Formula & Space group & System & Theory & Remark & Result & observed \\
\hline
ordered Hf$_{0.5}$Zr$_{0.5}$N & P$\bar{6}$m2, No. 187 & - & DFT-PBE & - & lattice constant a 3.171 Å; lattice constant c 5.469 Å; density 10.38 g/cm³; mean distance to the nearest neighbour 2.278 Å; shortest distance from Hf to its first shell of neighbours 2.272 Å; longest distance from Hf to its first shell of neighbours 2.272 Å & - \\
beta-tridymite SiO$_{2}$ & P6$_{3}$/mmc, No. 194 & (0001) in-plane biaxial strain of +2%, no out-of-plane cell relaxation & non-SCC DFTB (tight binding) & - & energy relative to the unstrained cell 14.85 meV/atom; mean in-plane stress, positive in tension 7.053 GPa & - \\
VTiO$_{4}$ & P2$_{1}$/m, No. 11 & under biaxial strain of -4.5% in the (100) plane & DFT-PBE & doubtful: the cell's symmetry or starting geometry may have kept it from a lower structure & electron effective mass 1.27 m_e & - \\
AuScO2 & R-3m & - & DFT-PBEsol & - & hole mass (harmonic mean over directions) 0.350 m_e & - \\
Zn$_{3}$Hg$_{2}$S$_{4}$Se & Imm2, No. 44 & +3% shear deformation between [100] and [010] & mBJ & - & hole mass (harmonic mean over directions) 0.519 m_e & - \\
scheelite-type TaYO$_{4}$ & - & - & DFT-PBEsol & - & volume 12.1 Å³/atom & TaYO4 (P2/c): volume = 12.25 Å³/atom (diffraction) \\
TiZrSr$_{2}$O$_{6}$ & Amm2, No. 38 & pressure: 6 GPa & LDA+U & doubtful & hole mass (harmonic mean over directions) 1.302 m_e & - \\
ordered Sb$_{2}$Te$_{1.5}$Se$_{1.5}$ & Cm, No. 8 & under biaxial strain of -0.75% in the (001) plane & PET-OMAD-S (machine-learned potential) & - & volume 28.7 Å³/atom & - \\
Sn$_{2}$ZrHfSe$_{8}$ & - & two-dimensional structure & DFT-PBEsol & - & work function 5.82 eV & - \\
VFe2Al & Fm-3m & - & DFT-PBE & - & lattice constant a 5.701 Å; density 6.796 g/cm³; mean distance to the nearest neighbour 2.469 Å & a = 5.762 Å (L2_1) \\
TiSiN$_{2}$O & Cc, No. 9 & +0.5% uniaxial strain parallel to [001] & SevenNet-0 (machine-learned potential) & without LO-TO splitting & highest zone-center phonon 901 cm-1 & - \\
bcc Ta & - & pressure: 2 GPa & DFT (r2SCAN) & - & elastic constant C44 81.67 GPa; Poisson's ratio (Hill average) 0.347; longitudinal speed of sound in a polycrystal 4.286 km/s; transverse speed of sound in a polycrystal 2.075 km/s; elastic Debye temperature 265.1 K & Ta (Im-3m) at ambient pressure: Poisson's ratio = 0.35 (annealed), transverse speed of sound = 2036 m/s (293 K), Debye temperature = 247 K (extrapolated to infinite temperature); Ta (bcc (A2), Im-3m) at ambient pressure: longitudinal speed of sound = 4240 m/s; Ta (cubic, Im-3m) at ambient pressure: C44 = 82.6 GPa (single crystal, 298 K) \\